DFT results

CdCl2-type cobalt(II) chloride, two-dimensional structure, thickness of 2 layers | r2SCAN+SOC | theoretical band-gap energy 1.51 eV; vs measured: CoCl2 (R-3m): band gap 3.9 eV (film, 1 layer, scanning tunnelling spectroscopy at low temperature)
1T-titanium diselenide (P-3m1), titanium-site germanium (GeTi), 1/9 substitution | rVV10 | substitutional energy 3.27 eV
InAl2P2Sb (1 0 0) (I-4m2), 4.1-Å-thick slab | DFT-HSE06 | theoretical direct band gap 2.151 eV
NiZnGeO4 (Cmcm), F substituting for O (2-fold site), 1 in 16 | PBEsol+DMFT (remark: not the ground state) | highest long-lived on-site d-electron moment in the paramagnetic (PM) phase 1.907 μ_B | maximum equal-time d-shell moment 1.933 μ_B